La2O3 (lanthanum oxide) (No. 62) by SevenNet-0+D3(BJ) (machine-learned potential) -> average volume per atom 15.5 Å^3/atom [measured: La2O3 (Ia-3): volume = 18.62 Å³/atom (diffraction)]
ThCr2Si2-type SrCo2Si2 (I4/mmm), +1% biaxial strain in the (001) plane by DFT-PBEsol -> average volume per atom 16.0 Å^3/atom
Cu3SbS2Te2 (No. 35) by DFT-r2SCAN -> average volume per atom 23.2 Å^3/atom
In6NP4As (No. 146), +1% biaxial strain in the (0001) plane by DFT (LDA) -> average volume per atom 23.6 Å^3/atom
NiAuAg2 (No. 160) by DFT-r2SCAN -> average volume per atom 15.8 Å^3/atom
MgBe2ZnSe4 (No. 111) by DFT-r2SCAN -> average volume per atom 20.7 Å^3/atom
Li3Sc3Ag3Al2Ga (No. 44) by DFT-r2SCAN -> average volume per atom 16.7 Å^3/atom
LiScC (No. 216), -2% uniaxial strain along [111] by DFT (LDA) -> average volume per atom 11.8 Å^3/atom
Ga2AlPAs2 (No. 119), at 0.5 GPa by SCAN+rVV10 -> average volume per atom 21.6 Å^3/atom
LuScTi4Co6 (No. 139), at 7.5 GPa by MACE-MPA-0 (machine-learned potential) -> average volume per atom 13.5 Å^3/atom
K2LiP (No. 160) by DFT-PBEsol (remark: doubtful: two programs disagree under PBEsol) -> average volume per atom 28.1 Å^3/atom
ordered ScAl0.5In0.5 (No. 225) by r²SCAN+SOC -> average volume per atom 20.8 Å^3/atom
CsRbYInO4 (No. 10) by SevenNet-0 (machine-learned potential) -> average volume per atom 17.7 Å^3/atom
YGaAs2 (No. 115) by PET-MAD-S 1.6 (machine-learned potential) -> average volume per atom 28.3 Å^3/atom
Ca2PbBr6 (No. 12), +2.4% biaxial strain in the (001) plane by rVV10 -> average volume per atom 34.5 Å^3/atom
Ti3Mo3PtAl (R3) by DFT-PBEsol -> average volume per atom 15.3 Å^3/atom